## Hf4AuC2S in #187, nitrogen incorporated on the carbon sublattice, site fraction 1/8
OFR2 results
near-Fermi-level density of states (DOS, window half-width ≈ 0.4 eV): 0.425 states/eV per atom

## B11 TiAu, sodium incorporated on the titanium sublattice, 12.5% Na doping
HSE06 results
near-Fermi-level density of states (DOS, window half-width ≈ 0.4 eV): 0.568 states/eV per atom

## AgInGa5 in #123, magnesium incorporated on the silver sublattice, site fraction 1/8
r2SCAN+SOC results
near-Fermi-level density of states (DOS, window half-width ≈ 0.4 eV): 0.349 states/eV per atom

## Zr5Pt3 in #193, niobium incorporated on the zirconium sublattice (8-fold site), site fraction 1/20
HSE06 results
near-Fermi-level density of states (DOS, window half-width ≈ 0.4 eV): 0.619 states/eV per atom

## SrVO2H in #123
r2SCAN results
near-Fermi-level density of states (DOS, window half-width ≈ 0.4 eV): 0.259 states/eV per atom
spin polarization near the Fermi level: 99.39 %
largest atomic spin magnetic moment: 1.477 Bohr magnetons
experimental value: ordered moment 1.56 μB (for V)

## Mg4Zr5 in #139
SCAN+rVV10 results
near-Fermi-level density of states (DOS, window half-width ≈ 0.4 eV): 0.998 states/eV per atom

## ordered W0.875Mo0.125 in #229
r2SCAN results
near-Fermi-level density of states (DOS, window half-width ≈ 0.4 eV): 0.436 states/eV per atom

## LaNi8P2 in #12
LDA results
near-Fermi-level density of states (DOS, window half-width ≈ 0.4 eV): 0.780 states/eV per atom

## xifengite (Fe5Si3), rhodium incorporated on the silicon sublattice, 16.7% Rh doping
PBEsol results
near-Fermi-level density of states (DOS, window half-width ≈ 0.4 eV): 0.885 states/eV per atom
spin polarization near the Fermi level: -25.36 %
net spin magnetisation per cell: 18.63 Bohr magnetons
largest atomic spin magnetic moment: 2.448 Bohr magnetons

## HfZr2In in #123
optB88-vdW results
near-Fermi-level density of states (DOS, window half-width ≈ 0.4 eV): 0.932 states/eV per atom

## Ge2Si5C in #38, oxygen incorporated on the carbon sublattice, site fraction 1/4
PBEsol results
near-Fermi-level density of states (DOS, window half-width ≈ 0.4 eV): 0.192 states/eV per atom

## RuCoAl in #216, neutral cobalt-site vacancy, 24-atom host supercell
r2SCAN+rVV10 results
near-Fermi-level density of states (DOS, window half-width ≈ 0.4 eV): 0.650 states/eV per atom
spin polarization near the Fermi level: -38.91 %
net spin magnetisation per cell: 20.2 Bohr magnetons
largest atomic spin magnetic moment: 2.095 Bohr magnetons

## Ti3Nb2Al2C3 in #166, neutral niobium-on-aluminum antisite defect, 40-atom host supercell
PBEsol results
near-Fermi-level density of states (DOS, window half-width ≈ 0.4 eV): 0.437 states/eV per atom

## luzonite (Cu3AsS4), lead incorporated on the copper sublattice (site 1 of 2), site fraction 1/15
LDA results
near-Fermi-level density of states (DOS, window half-width ≈ 0.4 eV): 0.274 states/eV per atom

## Hf4ZnN3 in #194
BEEF-vdW results
near-Fermi-level density of states (DOS, window half-width ≈ 0.4 eV): 0.350 states/eV per atom

## VRh6Ga in #123, neutral rhodium-site vacancy (next to 2 Ga, 8 Rh and 2 V), 32-atom host supercell
r2SCAN+SOC results
near-Fermi-level density of states (DOS, window half-width ≈ 0.4 eV): 0.883 states/eV per atom